Calculated properties

[r2SCAN] PbCdAsSb (Cc): mass density = 6.461 g/cm^3, average nearest-neighbor distance ⟨dNN⟩ = 2.720 Å, lattice parameter along the a axis = 9.101 Å, b-axis length = 9.103 Å, c-axis lattice parameter = 7.823 Å, cell angle beta (conventional cell) = 125.0 degrees
[N12] ScPd4Au5 (P-1), (001) surface, 6.1 Å film (remark: doubtful: it includes the strain energy of another functional's geometry): surface energy = 1.3 J m⁻²
[PBEsol] TaNa2RbSe4 (I-42m): lattice parameter along the a axis = 7.530 Å, c-axis lattice parameter = 8.753 Å
[r2SCAN] (11-20) Al3Ag4 surface (R-3m), 7.2 Å thin film: work function Φ = 4.1 eV
[HSE06] Ga3Al5P7As (R3m), neutral Ga interstitial, 48-atom cell (remark: doubtful): net spin magnetisation per cell = 0.999 Bohr magnetons
[LDA] (110) ZnYMgCa surface (F-43m), 10.4 Å thin film: work function Φ = 3.6 eV
[r2SCAN] MnScSi (Pnma): cell volume per atom = 17 A^3/atom
[WC] (010) Ga4Se3Te3 surface (Cm), 6.1 Å thin film (remark: doubtful: it includes the strain energy of another functional's geometry): surface energy = 0.4 J m⁻²
[SevenNet-l3i5 (machine-learned potential)] PdNi3PtZr (R3m) (remark: doubtful: the cell and its end members may not have kept one structure): mixing energy relative to ZrPtNi4 and ZrPtPd4 in the F-43m structure = 20.90 meV/atom
[r2SCAN] VMoNi8 (P4/m): heat of formation = -0.1 eV per atom
[r2SCAN] Ta3Ag2, (110) film, about 7 Å thick: calculated Eg = 0.0 eV
[GAM] CdHgTe2 (P21/c): hole eff. mass (directional harmonic avg.) = 0.273 m₀
[HSE06] A-type yttrium oxide (P-3m1), As(O) center (4-fold site), doped with 3.7% arsenic: calculated largest energy gap near the Fermi level = 3.191 eV, calculated occupied-unoccupied gap = 0.458 eV, net spin magnetisation per cell = 1 Bohr magnetons, largest local spin magnetic moment μ_spin = 0.339 Bohr magnetons; vs experiment: undoped Y2O3 (bixbyite, Ia-3): band gap = 5.5 eV
[PBEsol] (100) In4S3Se3 surface (C2), 9.8 Å thin film: CBM depth below vacuum = 5.0 eV
[r2SCAN] In6P4AsSb (C2), V(P) (q = 0) center (site 4 of 4), supercell of 36 atoms (remark: doubtful: the moment doesn't fit the electron count, so bands are partly filled on this k-mesh): net spin magnetisation per cell = 0.511 Bohr magnetons, largest local spin magnetic moment μ_spin = 0.038 Bohr magnetons
[r2SCAN] AuPd2AgO4 (P2/m), V(Pd) (q = 0) center (4-fold site), supercell of 24 atoms: average outward relaxation of the first-neighbor shell around the defect = 0.167 Å, largest displacement of a host atom = 0.722 Å